First-principles data

C15 Co2Ta; PBEsol+DMFT; largest paramagnetic-state d-shell local moment at long times: 0.261 μB; instantaneous d-shell moment (maximum over sites): 1.499 μB
La3Ni2N3Sb2 in I4/mmm; GGA-PBEsol; cell volume per atom: 17.8 Å³/atom
ZrRb2Cl4Br2 in I4/m; HSE; calculated band gap: 4.59 eV; vs experiment: ZrRb2Cl4Br2 (alloy, Fm-3m): optical gap 3.78 eV (optical band gap)
Al2InNAs2(11-20) in P3m1, 5.8 Å thick film; HSE; calculated band gap: 1.46 eV
barium chromium sulfide (BaCrS2) in P4/nmm, (100) facet, 6.8 Å thick film; HSE; ionization potential: 3.65 eV
RhPt6Au intermetallic in P4/mmm, Hg substitutional on Au, 1/4 substitution; r²SCAN; substitution energy: -0.03 eV
ScPd4As2 in P42/mnm, (001) surface, 10.0 Å film; r²SCAN; mean density of states in a window of roughly ±0.2 eV centred on EF: 0.529 states/eV per atom
Rh5Ge7 in I4mm, neutral Ge vacancy (site 3 of 3), 36-atom cell; optB88-vdW; mean density of states in a window of roughly ±0.4 eV centred on EF: 0.449 states/eV per atom
Ti4VFe5 in P4/mmm; GGA-PBEsol; net magnetization: 0.05 μB/atom
barium calcium bismuth bromide (BaCaBiBr) in R-3m; r²SCAN; cell volume per atom: 39.9 Å³/atom
NiAs-type palladium monotelluride; WC; mean density of states in a window of roughly ±0.4 eV centred on EF: 0.503 states/eV per atom
Co3PdNi intermetallic in Cmcm, (001) facet, 8.1 Å thick film; GGA-PBEsol; work function Φ: 5.10 eV